First-principles data

DFT-HSE06 run on orthorhombic Zr₃Ga₃Al₂ (Pmmm), -0.75% (100) biaxial strain finished: theoretical band gap = 0.00 eV
HISS run on trigonal Ga₂B₄N₅P (P3m1) finished: theoretical band gap = 0.00 eV
DFT-PBEsol run on Cu2As2O7 (C2/m) finished: theoretical band gap = 0.00 eV
DFT-r2SCAN run on tetragonal Mg₄RuAu₃ (P4/mmm) finished: theoretical band gap = 0.00 eV
DFT-HSE06 run on AgFe2SbTe4 (Aem2), +2.4% biaxial strain in the (001) plane (remark: doubtful) finished: theoretical band gap = 0.32 eV
DFT-PBEsol run on monoclinic Ba₄Zn₂N₂AsP (Pm) finished: theoretical band gap = 0.58 eV
DFT-HSE06 run on hexagonal AlB₂N₃ (P6₃/m) finished: theoretical band gap = 4.08 eV
HISS+SOC run on Sr4Ni3P (Pmm2) finished: theoretical band gap = 0.00 eV
HLE17 run on In₂TeSe, nanosheet finished: theoretical band gap = 1.59 eV
rev-vdW-DF2 run on triclinic C₈H₆N₂O₂Se₄ (P1̄), -0.8% (100) biaxial strain finished: theoretical band gap = 0.68 eV
DFT-r2SCAN run on monoclinic Hf₃ZrNi₄Ga₂Sb₂ (C2), +2.4% [001] uniaxial strain finished: theoretical band gap = 0.50 eV
DFT-r2SCAN run on HfSe3 (P21/m) finished: theoretical band gap = 0.58 eV; vs experiment: optical gap = 1.02 eV (ZrSe3 type, diffuse reflectance spectroscopy)
DFT-HSE06 run on SrPbH2O2ClBr (P3m1), +0.8% uniaxial strain along [11-20] finished: theoretical band gap = 4.10 eV
rVV10 run on C13H6F3I2N (P212121) finished: theoretical band gap = 2.09 eV
DFT (LDA) run on monoclinic C₁₄H₁₀ (P2₁), at a pressure of 6 GPa finished: theoretical band gap = 2.29 eV
mBEEF run on triclinic C₁₁H₇AuIN (P1̄), at a pressure of 4 GPa finished: theoretical band gap = 2.48 eV
rev-vdW-DF2 run on NbMoTe4 (P-3m1), +2% biaxial strain in the (0001) plane finished: theoretical band gap = 0.00 eV
DFT-r2SCAN run on orthorhombic MoPt₂ (Immm), at a pressure of 4 GPa finished: theoretical band gap = 0.00 eV
DFT (LDA) run on orthorhombic Ag₇In (Pmmm), with the lattice vectors of Ag₇Al finished: theoretical band gap = 0.00 eV
DFT-HSE06 run on orthorhombic MgBeSnPbP₄ (Aem2) finished: theoretical band gap = 0.95 eV
DFT-r2SCAN run on palmierite-type Ba₃Nb₂O₈, at a pressure of 1.5 GPa finished: theoretical band gap = 5.31 eV
DFT-PBEsol run on orthorhombic AlGa₂N₃ (Cmc2₁) finished: theoretical band gap = 2.66 eV; vs experiment: AlGa2N3 (alloy, P63mc): band gap = 4.09 eV (film, photoluminescence peak)
HSE12s run on tetragonal Pb₂SnZn₂Se₅ (I4mm) finished: theoretical band gap = 0.48 eV
BLYP run on trigonal PdPtNiTe₆ (P312) finished: theoretical band gap = 0.00 eV